When trigonal Th₂N₂Se in P-3m1 (-2% uniaxial strain along [1-100]) is calculated with LAK, the strain energy is 3.763 meV/atom and the uniaxial normal stress (compression negative) is -2.795 GPa. When rhombohedral Cd₂RbBO₃Cl₂ in R32 is calculated with MACE-MPA-0 (machine-learned potential), the cell volume per atom is 26.3 A^3/atom. When rhombohedral Al₃GaInAs₅ in R3m (on the lattice of InGaAl3P5) is calculated with DFT (PBEsol), the computed band-gap energy is 0.62 eV. We ran DFT (PBEsol) on wolframite-type MoNiO₄ (-1.2% uniaxial strain along [100]) (remark: not the ground state) and found that its maximum spin magnetic moment on a single atom is 1.472 μ_B, its strain energy is 0.702 meV/atom and its uniaxial normal stress (compression negative) is -1.813 GPa. In the lab, unstrained MoNiO4 (C2/m) shows an ordered moment of 1.45 μB (for Ni, 1.5 K, neutron powder diffraction). We ran DFT-LDA on orthorhombic BiY₂La₂Sb in Imma (remark: doubtful: it includes the strain energy of another functional's geometry) and found that its ΔHf is -0.79 eV per atom. When tetragonal AuPd₂Zr in I4/mmm (at 20 GPa) is calculated with DFT (PBEsol), the density of states within about 0.2 eV of the Fermi energy is 0.296 states/eV per atom and the Fermi velocity averaged over the Fermi surface is 6.277 10⁵ m/s. When monoclinic Al₂AgO₃I in Cm is calculated with OFR2, the cell volume per atom is 15.7 A^3/atom. When tetragonal WTi₄ in I4/m is calculated with EAM (force field), the cell volume per atom is 17.3 A^3/atom. When triclinic In₃AlP₂AsSb in P1 (+1% uniaxial strain along [010]) is calculated with MACE-MPA-0+D3(BJ) (machine-learned potential), the strain energy is 0.368 meV/atom and the uniaxial normal stress (compression negative) is 0.442 GPa. When rhombohedral ordered Sr₀.₅Ca₀.₅Br in R-3m (-1.5% uniaxial strain along [1-100]) is calculated with HSE06 hybrid DFT (remark: without LO-TO splitting), the highest Γ-point phonon frequency is 154 1/cm. We ran DFT (PBEsol) on Y3GaN in Pm-3m (+0.8% uniaxial strain along [001]) and found that its density of states within about 0.2 eV of the Fermi energy is 0.358 states/eV per atom, its directionally averaged bare plasma frequency is 3.232 eV, its in-plane Drude plasma frequency is 3.218 eV, its ωp ∥ c is 3.260 eV, its direction-averaged ρλ is 22.55 10⁻¹⁶ Ω m² and its product of resistivity and electron mean free path in the ab plane is 22.77 10⁻¹⁶ Ω m². When vacancy-ordered double perovskite PtCs₂Br₆ is calculated with DFT (PBEsol), the cell volume per atom is 33.3 A^3/atom. When tetragonal Mn₂NbZr in P4/mmm is calculated with rev-vdW-DF2, the magnetization M is 0.09 μ_B/atom. We ran r2SCAN meta-GGA on monoclinic PtTa₅ in C2/m (-0.75% biaxial strain in the (100) plane) and found that its maximum first-shell bond length around tantalum is 3.347 Å and its out-of-plane strain normal to (100) is 0.862 %. We ran r2SCAN meta-GGA on NbTiMo2Si4 in Pm and found that its cell volume per atom is 14.5 A^3/atom. When monoclinic CuAuCs₄As₂ in C2/m (+1.5% uniaxial strain along [100], other dimensions held) is calculated with DFT-LDA, the computed band-gap energy is 0.83 eV. When Nb4Ag3 in P6/mmm is calculated with MACE-MPA-0 (machine-learned potential), the bulk modulus K is 135 GPa. When TaNbAs4 in Cm is calculated with r2SCAN meta-GGA, the unit cell dimension a is 9.369 Å, the lattice parameter b is 3.418 Å, the c-axis length is 7.819 Å, the calculated density is 8.753 g cm⁻³, the mean nearest-neighbor separation is 2.605 Å and the conventional unit cell angle β is 119.6 deg. We ran r2SCAN meta-GGA on cubic CuMo₃ in Pm-3n and found that its calculated density is 10.00 g cm⁻³, its mean nearest-neighbor separation is 2.515 Å, its unit cell dimension a is 4.886 Å and its ⟨d⟩ from the Cu site to its 12 NNs is 2.732 Å. When tetragonal ThNBr in P4/nmm (-0.5% biaxial strain in the (001) plane) is calculated with r2SCAN+D3(BJ), the cell volume per atom is 21.3 A^3/atom. When monoclinic Ca₄Si₂Se₇S in Pm (+1.6% biaxial strain in the (100) plane, other dimensions held) is calculated with PET-OMAD-S+D3(BJ) (machine-learned potential), the strain energy is 3.470 meV/atom and the avg. in-plane stress (+ = tension) is 1.426 GPa. When trigonal Sn₂P₂Te₅ in P-3m1 is calculated with rVV10 (remark: doubtful: the gap is so narrow that the bands may be crossed or inverted), the computed band-gap energy is 0.05 eV. We ran HSE12s on tetragonal Cu₃MoTi₄ in P4/mmm and found that its magnetization M is 0.36 μ_B/atom. When tetragonal AlHg₂AgTe₄ in I-42m (at 6 GPa) is calculated with HSE06 hybrid DFT, the unit cell dimension a is 6.263 Å, the c-axis length is 12.09 Å, the calculated density is 7.325 g cm⁻³, the mean nearest-neighbor separation is 2.620 Å, the shortest Hg–X distance (X in the first shell) is 2.739 Å and the maximum first-shell bond length around mercury is 2.739 Å. When tetragonal ScRbO₂ in I-42d (at 3 GPa) is calculated with r2SCAN meta-GGA, the enthalpy difference with respect to the P63/mmc structure is 101.0 meV/atom. When orthorhombic ordered Ge₀.₁Si₀.₉ in Imm2 is calculated with HSE06 hybrid DFT (remark: doubtful: it includes the strain energy of another functional's geometry), the ΔHf is 0.00 eV per atom. We ran WC on tetragonal Ru₅Ta in P4/mmm (on the lattice of TaCu5) and found that its computed band-gap energy is 0.00 eV. When HgCd3S2Te2 in P3m1 is calculated with DFT (PBEsol), the ΔHf is -0.37 eV per atom. We ran r2SCAN meta-GGA on trigonal LuCaNaF₆ in P3 and found that its unit cell dimension a is 5.930 Å, its c-axis length is 3.494 Å, its calculated density is 5.495 g cm⁻³ and its mean nearest-neighbor separation is 2.274 Å. When CsGeSbCl6 in P312 is calculated with optB88-vdW, the computed direct gap Eg,dir is 3.109 eV. We ran DFT-LDA on MgHgTe2 in Cm and found that its harmonic mean of the directional hole effective masses is 0.207 mₑ. When trigonal Au₂LaSrP₂ in P-3m1 (on the lattice of SrLaPt2P2) is calculated with r2SCAN meta-GGA, the mean nearest-neighbor separation is 2.677 Å and the ⟨d⟩ from the Au site to its 3 NNs is 2.410 Å.